First-principles data

## CdBa$_2$As$_2$ (space group #36), (100) face, 6.8-Å-thick slab
HSE06@PBE results
ionization potential: 3.82 eV

## cubic boron arsenide (space group #216), (110) face, 10.1-Å-thick slab
DFT (PBE) results
ionization potential: 5.05 eV

## alpha-Ga2O3 (space group R-3c), (0001) surface, 6.8 Å film
PBE+D3(BJ) results
ionization potential: 7.08 eV

## SnZrSr$_2$O$_6$ (space group #127), (100) face, 11.6-Å-thick slab
rev-vdW-DF2 results
ionization potential: 6.19 eV

## ZB indium phosphide, (110) face, 16.6-Å-thick slab
DFT (PBEsol) results
ionization potential: 5.18 eV
observed: ionisation energy 5.85 eV ((110) face, photoemission)

## antimony telluride (space group #166), two-dimensional structure, 2L
PBE+D3(BJ) results
ionization potential: 4.64 eV

## matlockite-type SrFCl (space group P4/nmm), (100) surface, 8.3 Å film
r2SCAN+D3(BJ)-ATM+SOC results
ionization potential: 6.94 eV

## cadmium chloride (space group #166), two-dimensional structure, 3L
DFT-LDA results
ionization potential: 8.12 eV

## SnZrS$_4$ (space group #10), two-dimensional structure, 3L
DFT-LDA results
ionization potential: 6.71 eV

## ordered Hf$_{0.5}$Zr$_{0.5}$O$_2$ (space group #7), (010) face, 15.1-Å-thick slab
DFT (PBE) results
ionization potential: 7.06 eV

## zincblende zinc telluride, (110) face, 6.4-Å-thick slab
DFT (PBEsol) results
ionization potential: 5.21 eV
observed: ionisation energy 5.76 eV ((110) face)

## ordered Mg$_{0.5}$Zn$_{0.5}$O (space group #156), (11$\bar{2}$0) face, 9.9-Å-thick slab
r2SCAN meta-GGA results
ionization potential: 5.84 eV

## TiO2(B) (space group C2/m), (100) surface, 5.9 Å film
vdW-DF-cx results
ionization potential: 7.92 eV
observed: TiO2 (anatase, I41/amd): ionisation energy 7.3 eV (valence band maximum relative to vacuum)

## SnGe$_2$SeTe$_2$ (space group #8), (010) face, 10.4-Å-thick slab
DFT (PBEsol) results
ionization potential: 4.60 eV

## silica, (0001) slab, thickness of about 7 Å, with substitution of the outermost O by Se
PBE+D3(BJ) results
ionization potential: 6.44 eV

## ordered W$_{0.5}$Mo$_{0.5}$O$_3$ (space group #26), two-dimensional structure, 2L
DFT (PBE) results
remark: doubtful
ionization potential: 8.62 eV

## ordered Sn$_{0.5}$Ge$_{0.5}$S$_{0.5}$Te$_{0.5}$ (space group #160), (11$\bar{2}$0) face, 4.1-Å-thick slab
DFT (PBE) results
ionization potential: 4.78 eV

## wurtzite indium nitride, (10$\bar{1}$0) face, 15.5-Å-thick slab
DFT (PBE) results
ionization potential: 5.15 eV

## cadmium bromide, In substituting for Cd ($\mathrm{In_{Cd}}$) in a sheet, site fraction 1/12
HSE06 hybrid DFT results
ionization potential: 5.65 eV

## CuScTe$_2$ (space group #156), (11$\bar{2}$0) face, 4.2-Å-thick slab
DFT (PBE) results
ionization potential: 5.09 eV

## ordered Sn$_{0.5}$Ge$_{0.5}$ (space group #186), (10$\bar{1}$0) face, 7.5 Å layer with hydrogen surface passivation
PBE+D3 results
ionization potential: 4.24 eV

## t-hafnium oxide, (100) face, 8.9-Å-thick slab
r2SCAN meta-GGA results
ionization potential: 5.34 eV

## 6H-zinc sulfide (space group #186), (10$\bar{1}$0) face, 4.3-Å-thick slab
DFT-LDA results
ionization potential: 5.08 eV
observed: ZnS (phase not stated): ionisation energy 7.5 eV (photothreshold)

## wolframite-type scandium tantalate (space group #13), (001) face, 10.3-Å-thick slab
DFT (PBEsol) results
ionization potential: 6.76 eV